Task: estimate the r2SCAN+rVV10 result for a (11-20)-oriented surface of Sc2CS (space group #194) (8.5 Å thick).
Answer: ionization potential (IP) 4.20 eV

Q: What does DFT (PBEsol) give for a (010)-oriented surface of strontium titanate (space group #11) (5.8 Å thick)?
A: The ionization potential (IP) is 5.14 eV.
As measured, SrTiO3 (cubic perovskite, Pm-3m) has an ionisation energy of 7.5 eV ((001) face, photoelectron spectroscopy).

Task: estimate the HSE06 hybrid DFT result for a (10-10)-oriented surface of CaLa2ZrO6 (space group #148) (5.2 Å thick).
Answer: ionization potential (IP) 5.63 eV

Task: estimate the HSE06 hybrid DFT result for a (11-20)-oriented surface of Na2Li2SrP2 (space group #166) (8.8 Å thick).
Answer: ionization potential (IP) 3.81 eV

Task: estimate the DFT (PBEsol) result for a (11-20)-oriented surface of ZnReF6 (space group #148) (7.8 Å thick).
Answer: ionization potential (IP) 5.86 eV

Task: estimate the SCAN+rVV10 result for a (0001)-oriented surface of CsMo3S3 (space group #176) (8.8 Å thick).
Answer: ionization potential (IP) 4.16 eV

Q: What does HSE06 hybrid DFT give for a (100)-oriented surface of Si2CSn (space group #42) (5.5 Å thick)?
A: The ionization potential (IP) is 5.08 eV.

Q: What does HISS give for a (001)-oriented surface of Hf2TiO6 (space group #136) (18.7 Å thick)?
A: The ionization potential (IP) is 6.18 eV.

Q: What does r2SCAN meta-GGA give for a (11-20)-oriented surface of SrCoAsO6 (space group #149) (4.9 Å thick)?
A: The ionization potential (IP) is 7.39 eV.

Q: What does HISS give for the (010) surface of YSeO3F (space group P21/m) (14.0 Å film)?
A: The ionization potential (IP) is 8.08 eV.

Q: What does r2SCAN meta-GGA give for the (100) surface of LuScO3 (space group Pnma) (11.3 Å film)?
A: The ionization potential (IP) is 6.10 eV.

Task: estimate the r2SCAN meta-GGA result for a (110)-oriented surface of SrScAgSeTe2 (space group #63) (8.1 Å thick).
Answer: ionization potential (IP) 5.06 eV